Task: estimate the r²SCAN result for orthorhombic CsPbBr3 [Pnma].
Answer: elastic constant C33 20.8 GPa

Q: What does LDA give for ytterbium monotelluride (YbTe) [Fm-3m, cubic]?
A: The elastic constant C33 is 138 GPa, the elastic constant C44 is 21.6 GPa and the elastic constant C66 is 21.6 GPa.

Q: What does r2SCANh give for delafossite copper(I) chromite?
A: The elastic constant C33 is 507 GPa, the elastic constant C44 is 30.3 GPa and the elastic constant C66 is 84.9 GPa.
Experiment gives CuCrO2 (R-3m) a C33 of 470 GPa (experimental value quoted from Aktas et al.).

Q: What does BLYP give for AlB2-type chromium diboride [P6/mmm, hexagonal]?
A: The elastic constant C33 is 385 GPa, the elastic constant C44 is 114 GPa and the elastic constant C66 is 219 GPa.
Experimentally, it has a C33 of 343.3 GPa (single crystal, 300 K, rectangular parallelepiped resonance), a C44 of 143.1 GPa (single crystal, 300 K, rectangular parallelepiped resonance) and a C66 of 233.2 GPa (single crystal, 300 K, rectangular parallelepiped resonance).

Q: What does RPBE give for diamond-cubic Ge [Fd-3m]?
A: The elastic constant C33 is 98.0 GPa, the elastic constant C44 is 53.4 GPa and the elastic constant C66 is 53.4 GPa.
Experiment gives it a C44 of 66.8 GPa (diamond cubic, single crystal, 298 K, n-type, 45 ohm cm).

Task: estimate the BEEF-vdW result for CsCl-type nickel titanium.
Answer: elastic constant C33 172 GPa, elastic constant C44 48.2 GPa and elastic constant C66 48.2 GPa
In experiments on it, the C44 is 40 GPa (B2).

Q: What does r2SCAN0 give for Zr2InC MAX phase?
A: The elastic constant C33 is 252 GPa, the elastic constant C44 is 84.5 GPa and the elastic constant C66 is 104 GPa.

Task: estimate the LAK result for YCu2 [Imma].
Answer: elastic constant C33 108 GPa, elastic constant C44 13.8 GPa and elastic constant C66 9.1 GPa

Q: What does PBE+D3 give for bismuthinite (Bi2S3) [Pnma]?
A: The elastic constant C33 is 72.3 GPa, the elastic constant C44 is 35.5 GPa and the elastic constant C66 is 12.2 GPa.

Task: estimate the PBEsol result for Ca2CuO3 [Immm].
Answer: elastic constant C33 279 GPa, elastic constant C44 104 GPa and elastic constant C66 40.0 GPa

Q: What does PBEsol give for MAX-phase Ti2GeC?
A: The elastic constant C33 is 310 GPa, the elastic constant C44 is 129 GPa and the elastic constant C66 is 113 GPa.

Q: What does r2SCANh give for yttrium hexaboride (YB6) [Pm-3m, cubic]?
A: The elastic constant C33 is 488 GPa, the elastic constant C44 is 36.4 GPa and the elastic constant C66 is 36.4 GPa.